Simulation summary

## HfW3S8 (P-6m2), -3% biaxial strain in (0001), no Poisson relaxation
GFN1-xTB (tight binding) results
energy relative to the unstrained structure: 23.30 meV/atom
average in-plane stress (tensile positive): -7.301 GPa

## VO2 (Fm-3m)
SCAN results
net magnetic moment μ: 0.33 μB per atom

## Mg3PAs (Pmm2), biaxial ε∥ = +3%, (010) plane
DFT (PBEsol) results
remark: doubtful
static k value: 14.5

## TaMoW2S8 (P-6m2)
PBE+D3(BJ) results
average volume per atom: 17.7 Å3/atom

## Sc3LiNa2S6 (P2/m)
DFT (PBE) results
average volume per atom: 18.6 Å3/atom

## Zn2HgS3 (P3m1), +1% biaxial strain in (0001), no Poisson relaxation
DFT (PBEsol) results
me*: 0.09 mₑ

## VSSe, nanosheet, in-plane strain: -0.5%, biaxial
PET-OMat-S (machine-learned potential) results
remark: without LO-TO splitting
highest-frequency Γ mode without LO–TO splitting: 386 cm⁻¹

## periclase (MgO), biaxial ε∥ = +2%, (001) plane
DFT (PBEsol) results
average volume per atom: 9.6 Å3/atom
experiment: unstrained MgO (Fm-3m): volume = 9.35 Å³/atom (300 K, diffraction)

## ZnCd5SSe5 (Pm), uniaxial strain ∥ [010]: +3.6%, transverse dimensions constant
RPBE results
energy relative to the unstrained structure: 7.639 meV/atom
uniaxial tensile stress (negative in compression): 2.292 GPa

## NiCoBr4, nanosheet
DFT-LDA results
net magnetic moment μ: 0.79 μB per atom

## ordered Mg0.25Cd0.5Zn0.25O (P3m1)
DFT (r2SCAN) results
me*: 0.17 mₑ

## FeCoB (Ima2)
PET-OMat-S (machine-learned potential) results
VRH shear modulus G: 122.6 GPa
Young's modulus (Voigt–Reuss–Hill average): 314.5 GPa
Hill-averaged Poisson ratio: 0.283
polycrystalline longitudinal sound velocity: 7.187 km s⁻¹
isotropic aggregate VS: 3.956 km s⁻¹
θD from elastic constants: 634.1 K

## AlCuMn2 (Pmmm)
DFT (PBEsol) results
N(E) within ~0.2 eV of EF: 0.804 states/eV per atom
average band velocity magnitude at EF: 3.146 10⁵ m/s
near-EF spin polarization: -35.89 %
largest on-site spin moment: 2.628 μB

## rock-salt InN (Fm-3m), at p = 3 GPa
DFT (r2SCAN) results
average volume per atom: 12.4 Å3/atom
experiment: InN (P63mc) at ambient pressure: volume = 15.39 Å³/atom (diffraction)

## TiSn3O8 (C222)
DFT (PBE) results
density: 5.392 g/cc
average nearest-neighbor distance ⟨dNN⟩: 2.022 angstrom
unit-cell edge length a: 5.615 angstrom
lattice constant b: 10.39 angstrom
c-axis length: 5.619 angstrom
average Sn-site bond length (6 nearest neighbors): 2.086 angstrom

## TiWAl6 (Cmmm)
PET-MAD-S 1.6 (machine-learned potential) results
E_f: -0.35 eV per atom

## CuAu-type InMg, biaxial ε∥ = -1%, (110) plane
DFT (PBE) results
theoretical Eg: 0.00 eV

## LiAgSb2F12 (R-3m)
DFT (PBEsol) results
unit-cell edge length a: 5.686 angstrom
c-axis length: 29.64 angstrom
density: 3.519 g/cc
average nearest-neighbor distance ⟨dNN⟩: 1.947 angstrom
minimum first-shell coordination distance d_min of F: 1.907 angstrom
largest F–ligand distance in the first coordination shell: 2.054 angstrom

## SnZrSrBaO6 (P4_2/mmc)
rigid-ion Morse (force field) results
B0: 167 GPa

## WTaS2Se2 (P3m1), biaxial ε∥ = -2.4%, (0001) plane
PBE+D3(BJ) results
unit-cell edge length a: 3.211 angstrom
c-axis length: 12.44 angstrom
density: 8.776 g/cc
average nearest-neighbor distance ⟨dNN⟩: 2.465 angstrom
minimum first-shell coordination distance d_min of S: 2.409 angstrom
largest S–ligand distance in the first coordination shell: 2.435 angstrom

## MnTe (P6_3/mmc), at p = 2 GPa
vdW-DF results
remark: doubtful
N(E) within ~0.2 eV of EF: 0.288 states/eV per atom

## InAlN2 (P3m1)
hybrid DFT (HSE06) results
theoretical minimum direct band gap: 1.920 eV
experiment: Al0.5In0.5N (alloy, wurtzite, P63mc): optical gap = 2.56 eV (film, sputtered on sapphire, degenerate n-type 10^20-10^21 cm-3, Burstein-Moss shifted)

## Sr2ZrRuO6 (P4/mmm), started as P4mm
hybrid DFT (HSE06) results
largest on-site spin moment: 1.256 μB

## Sc2O3 (R-3c)
r2SCAN+rVV10 results
theoretical Eg: 4.76 eV
experiment: Sc2O3 (cubic, Ia-3): band gap = 6.0 eV